Simulation summary

CdZn2Te3 (#119) by r²SCAN+D3(BJ)-ATM → volume 30.3 Å³ per atom
ReO3 (#182) by LDA → volume 11.3 Å³ per atom [lab value: ReO3 (Pm-3m): volume 13.02 Å³/atom (diffraction)]
CuSnO2 (P4mm), +3% uniaxial strain along [100] by PBE+D3(BJ) → volume 15.0 Å³ per atom
SiO2 (P6222), at 5 GPa by PBE → volume 13.5 Å³ per atom [lab value: SiO2 (P6222) at ambient pressure: volume 13.23 Å³/atom (diffraction)]